First-principles data

Q: What does r2SCAN+D4 give for a 2D form of Hg2AsI [R3m, no. 160] (3L)?
A: The calculated energy band gap is 0.00 eV.

Experimentally, bulk ZnTe (F-43m) has a band gap of 2.39 eV (2 K).
Task: estimate the HSE06 result for ZnTe(110) (d_slab = 8.5 Å).
Answer: calculated energy band gap 2.78 eV

Task: estimate the HSEsol result for BaPbZrSnO6 [F-43m].
Answer: calculated energy band gap 4.34 eV

Task: estimate the HSE06 result for PbSnSSe [R3m, no. 160].
Answer: calculated energy band gap 0.43 eV